Crystal, Symmetry, System, Method, Remark, Result, experimental value
ZrAl2, P6222, -, PBEsol, -, average volume per atom 18.8 A^3/atom, -
MgMnRh2, Fm-3m, -, r²SCAN-L, not the ground state, net magnetic moment μ 0.98 Bohr magnetons per atom, -
SnSi3O8, Immm, -, r2SCAN, -, average volume per atom 8.9 A^3/atom, -
CaPd4O8, R-3m, -, v2-sregTM, -, electronic DOS in a window of about ±0.4 eV centered on the Fermi energy 0.743 states/eV per atom, -
C20H14N2O8, P-1, external pressure of 8 GPa, rVV10, doubtful: the cell isn't fully relaxed, average volume per atom 7.7 A^3/atom, "C20H14N2O8 (P-1) at ambient pressure: volume 9.84 Å³/atom (296 K, diffraction)"
NbAgSi2, P4/nmm, -, HSE03+SOC, -, average volume per atom 15.5 A^3/atom, -
VNi3Se4, P-42m, +1% biaxial strain parallel to (001), PET-OMat-S (machine-learned potential), -, average volume per atom 19.8 A^3/atom, -
AgLiCdSiSe4, I-4, -, HSE06, -, formation enthalpy -0.71 eV atom⁻¹, -
CuAl2O4 spinel, -, uniaxial strain ε = +1% along [001], WC, -, net magnetic moment μ 0.14 Bohr magnetons per atom, -
Ti4Co3IrAs4, P-43m, -, LDA+U, -, optical transition energy (median) 3.176 eV, -
MnAg3, Pm-3m, -, PBEsol, not the ground state, net magnetic moment μ 1.06 Bohr magnetons per atom, -
Ti5TaCo6, Cmmm, -, PBEsol, -, formation enthalpy -0.36 eV atom⁻¹, -
RaP2O6, P-31m, same cell size and shape as RaAs2O6, HSE06, -, calculated Eg (direct) 5.431 eV; GH 61.69 GPa; E_VRH 146.2 GPa; stiffness matrix element C11 223.7 GPa; stiffness matrix element C12 43.15 GPa; stiffness matrix element C13 11.67 GPa, -
Ge6SnSe8, R-3, +3.6% shear strain between [1-100] and [0001], LDA, -, calculated electronic band gap 0.34 eV, -
SnGe4Si7, P3m1, "(0001) in-plane biaxial strain of +3%, no out-of-plane cell relaxation", vdW-DF2, -, E(ε) − E(0) 17.75 meV atom⁻¹; average in-plane stress (σxx + σyy)/2 (tensile > 0) 3.761 GPa, -
Cu2SnTe3, Cmc2_1, -, r2SCAN, -, longest Te–X distance (X = first-shell neighbor) 2.878 angstrom, -